| crystal | space group | system | theory | remark | result | experiment |
|---|---|---|---|---|---|---|
| NbMoSe3Te | P3m1 | (0001) biaxial strain, ε_∥ = -3%, ε_⊥ = 0 | HISS+SOC | - | average DOS within approximately ±0.2 eV of the Fermi level 0.357 states/eV per atom | - |
| NaCaLaBr6 | P3 | - | GW (G0W0 from r2SCAN) | - | calculated band gap 6.60 eV | - |
| Pb3SnO6 | R-3 | - | HSE06 | - | calculated min. direct gap 2.393 eV | - |
| IrAgCu2Al4 | Cmm2 | - | r2SCAN | - | calculated band gap 0.00 eV | - |
| AlGa3Se4 | C2 | - | r2SCAN | without LO-TO splitting | highest Γ-point phonon frequency 383 1/cm | - |
| 1T-VTe2 | P-3m1 | -3% biaxial strain in the (0001) plane | rVV10 | - | total magnetic moment per atom 0.32 μ_B/atom | - |
| hexagonal InGaO3 | P63/mmc | - | WC | - | calculated band gap 1.52 eV | InGaO3 (β-Ga2O3 type, C2/m): band gap 3.3 eV (approximate) |
| MgSn2 | R-3m | - | PBEsol | - | E_form -0.09 eV atom⁻¹ | - |
| In4SbPBi2 | I-4 | - | r2SCAN+rVV10 | - | average volume per atom 33.5 A^3/atom | - |
| In4NSbPAs | Cm | +1.5% axial strain in the [010] direction | PBEsol | - | strain-induced change in total energy 0.892 meV per atom; uniaxial stress σ (positive in tension) 0.839 GPa | - |
| Ba3P2O8 | R-3m | - | PBEsol | - | average volume per atom 14.4 A^3/atom | volume 14.63 Å³/atom (300 K, diffraction) |
| MgPb2Se3 | P-3m1 | under biaxial strain of +1.2% in the (0001) plane | PET-OMat-S (machine-learned potential) | - | average volume per atom 27.2 A^3/atom | - |
| hexagonal La2O3 | P-3m1 | -1.5% axial strain in the [1-100] direction | PET-MAD-S 1.6+D3(BJ) (machine-learned potential) | - | average volume per atom 16.1 A^3/atom | unstrained La2O3 (Ia-3): volume 18.62 Å³/atom (diffraction) |
| MnPt3 | Pm-3m | constrained to the MnFe3 lattice | r2SCAN | - | total magnetic moment per atom 1.09 μ_B/atom | unstrained MnPt3 (Cu3Au type, Pm-3m): saturation moment per atom 1.01 μB (0 K, ordered state) |
| Mg2Zn3S5 | R3m | - | HSE06 | - | calculated band gap 3.58 eV | - |
| MgSc2HfN4 | P2/m | - | PBEsol | - | K_0 210 GPa | - |
| SrPt6B2 | P6/mmm | - | PBEsol | - | average DOS within approximately ±0.2 eV of the Fermi level 0.273 states/eV per atom; isotropic shear modulus μ (Hill approximation) 46.26 GPa; E_VRH 127.8 GPa; stiffness matrix element C11 268.5 GPa; stiffness matrix element C12 139.2 GPa; stiffness matrix element C13 102.0 GPa | - |
| Al2GeS | I-42d | - | PBEsol | - | average volume per atom 21.8 A^3/atom | - |
| TeO2 | Fdd2 | under biaxial strain of +2% in the (001) plane | HSE06 | - | calculated band gap 4.18 eV | unstrained TeO2 (amorphous): optical gap 3.79 eV (bulk glass) |
| PdCu | R-3m | - | r2SCAN+rVV10 | - | average DOS within approximately ±0.4 eV of the Fermi level 0.521 states/eV per atom | - |
| ScPdAg | I4mm | - | PBEsol | without LO-TO splitting | highest Γ-point phonon frequency 227 1/cm | - |
| La4Ni4As2SbP | Imm2 | - | MACE-MPA-0 (machine-learned potential) | - | E_form -1.06 eV atom⁻¹ | - |
| FeIr2Mg3 | P4/mmm | - | PBEsol | not the ground state | calculated band gap 0.00 eV | - |
| MgTiIrIn | F-43m | - | B3LYP | - | calculated min. direct gap 2.013 eV | - |
| CSe | Pnma | at 1.5 GPa | r2SCAN+D3(BJ) | doubtful | lowest optical phonon frequency at Γ (imaginary shown as negative) -39.88 1/cm | - |
| Ti2W2Ru | I4/mmm | - | r2SCAN | - | mass density 12.26 g/cc; average nearest-neighbour interatomic distance 2.670 Å; a 3.118 Å; cell length c 15.73 Å; average W-site bond length (14 nearest neighbors) 2.898 Å | - |
| Rb2NaIrCl6 | I4/m | - | r2SCAN | - | stiffness matrix element C33 40.82 GPa; stiffness matrix element C44 4.78 GPa; Poisson's ratio (Hill) 0.345; v_L (polycrystal) 3.158 km s⁻¹; polycrystalline shear wave velocity 1.535 km s⁻¹; Debye temperature (elastic) 173.1 K | - |
| NiAs-type BeSe | - | - | rev-vdW-DF2 | - | energy difference ΔE with respect to the zincblende phase 489.8 meV per atom | - |
| CaInAsO | P63mc | - | PBEsol | - | electron effective mass m* 0.13 m₀ | - |
| ZrTiAl6 | P-6m2 | - | r2SCAN | - | 300 K lattice-scattering resistivity in the basal plane 40.86 uOhm cm; c-axis resistivity due to electron-phonon scattering at 300 K 30.32 uOhm cm; EPC constant λ 0.647; electron mean free path (EMFP) at 300 K 4.255 nm | - |
| Nb2CuCS2 | P3m1 | - | TPSS | - | average DOS within approximately ±0.2 eV of the Fermi level 0.286 states/eV per atom | - |
| cubic antiperovskite Mg3NSb | - | constrained to the Mg3NBi lattice | PBEsol0 | - | calculated band gap 1.97 eV | Mg3NSb (Pm-3m): smallest direct gap 1.3 eV (film, 295 K, optical absorption onset) |